Volume, by material and method

C9H18N4O6 (P1): lab: 8.77 Å³/atom (293 K, diffraction) | calculated: r2SCAN+rVV10 8.3 Å³/atom
beta-Nb3Br8: lab: 25.64 Å³/atom (diffraction) | calculated: HSE06 hybrid DFT 28.92 Å³/atom; DFT (PBEsol) 25.64 Å³/atom; r2SCAN meta-GGA 27.15 Å³/atom; r2SCAN+rVV10 25.77 Å³/atom; DFT (PBE) 29.36 Å³/atom; r2SCANh 27.1 Å³/atom; DFT-LDA 24.04 Å³/atom; PBE0 29 Å³/atom
C13H9NSe (P212121): lab: 10.91 Å³/atom (163 K, diffraction) | calculated: HSE06+D3(BJ) 10.54 Å³/atom; rVV10 10.48 Å³/atom; r2SCAN+D3(BJ) 10.48 Å³/atom
SmPdHg (P-62m): lab: 21.73 Å³/atom (diffraction) | calculated: r2SCAN meta-GGA 22.13 Å³/atom; r2SCAN+rVV10 21.74 Å³/atom; DFT (PBE) 22.69 Å³/atom
C12HNF10 (C2): lab: 11.48 Å³/atom (130 K, diffraction) | calculated: r2SCAN+rVV10 10.81 Å³/atom
kuznetsovite (Hg3(AsO4)Cl): lab: 16.34 Å³/atom (diffraction); 16.45 Å³/atom (diffraction) | calculated: r2SCAN meta-GGA 16.84 Å³/atom
Sr4(CN2)N2 (Pnma): lab: 18.72 Å³/atom (150 K, diffraction) | calculated: HSE06 hybrid DFT 18.93 Å³/atom; r2SCAN meta-GGA 18.75 Å³/atom; r2SCAN+rVV10 18.39 Å³/atom
Li3N (P6/mmm): lab: 11.36 Å³/atom (diffraction) | calculated: PET-OMat-S (machine-learned potential) 11.06 Å³/atom; DFT-LDA 10.29 Å³/atom; DFT (PBEsol) 10.86 Å³/atom; MACE-MPA-0 (a learned potential that was trained on PBE), at its own relaxed structure and not DFT's 10.94 Å³/atom; HSE06 hybrid DFT 10.74 Å³/atom; DFT (PBE) 11.06 Å³/atom; r2SCAN meta-GGA 10.88 Å³/atom; PBE0 10.75 Å³/atom